Computed values

| Formula | Symmetry | System | expt. | Theory | Remark | Calculated E_gap [eV] |
|---|---|---|---|---|---|---|
| C6H6N4O2 | P-1, no. 2 | - | - | HISS | - | 4.58 |
| inverse Heusler CoFe2Si | - | - | - | HSE12s | - | 0.00 |
| Zr3LiC2 | P63/mmc, no. 194 | on the lattice of MgZr3C2 | - | SOGGA | - | 0.00 |
| Zn2CdO3 | P3m1, no. 156 | +1.5% biaxial strain in the (10-10) plane | - | r2SCAN meta-GGA | doubtful: the gap is so narrow that the bands may be crossed or inverted | 0.09 |
| C12H10N2Te2 | P1, no. 1 | - | - | HISS | - | 2.74 |
| Ag2CdSnTe4 | I-42m | -2% uniaxial strain along [001] | - | M11 | - | 4.50 |
| Bi2MnBaO8 | C2/m, no. 12 | - | - | PBE0 | - | 3.12 |
| Mo2TaSe4Te2 | P3m1, no. 156 | - | - | r²SCAN+rVV10 | - | 0.00 |
| Cr7V | I4/mmm, no. 139 | at 2 GPa | - | MN15-L | - | 0.00 |
| Al6Se5S | P3m1, no. 156 | at 0.5 GPa | - | PBEsol+D3(BJ) | - | 1.15 |
| Mo3ZrHf2N6 | P-62m, no. 189 | - | - | PBEsol+DMFT | - | 0.00 |
| Pt9Zr2Mg | P4/mmm, no. 123 | - | - | r2SCAN meta-GGA | - | 0.00 |
| ZrW2C2 | Immm | - | - | DFT (PBEsol) | - | 0.00 |
| Ru2SiGe | P-3m1, no. 164 | - | RuSi0.5Ge0.5 (alloy, P213): band gap 0.2 eV (electrical transport) | r²SCAN+rVV10 | - | 0.00 |
| SiI4 | I-42m, no. 121 | - | - | MS1 | - | 2.92 |
| C6H5IN2 | P-1, no. 2 | - | - | optB88-vdW | - | 1.17 |
| Ca2LaRuO6 | C2/m | - | - | r2SCAN meta-GGA | - | 0.96 |
| NiCu | C2 | - | - | rSCAN | - | 0.00 |
| YMg2SbO6 | R3, no. 146 | +2.4% shear strain between [0001] and [1-100] | - | TASK | - | 5.42 |
| Al4AuNi2 | R-3m, no. 166 | on the lattice of Ni2CuAl4 | - | r2SCAN meta-GGA | - | 0.00 |
| Ge2SeTe | R3m | R3m order with 40% unlike pairs | - | HSEsol | - | 0.42 |
| CuIn4O7 | C2/m, no. 12 | on the lattice of Y4CuO7 | - | DFT-LDA | - | 0.00 |
| chalcopyrite MgSiAs2 | - | +2.25% shear strain between [100] and [001] | unstrained MgSiAs2 (I-42d): optical gap 1.83 eV (at an unstated temperature) | CAM-B3LYP | - | 4.44 |
| CsCl-type AlPd | - | +1% uniaxial strain along [111] | - | HISS | - | 0.00 |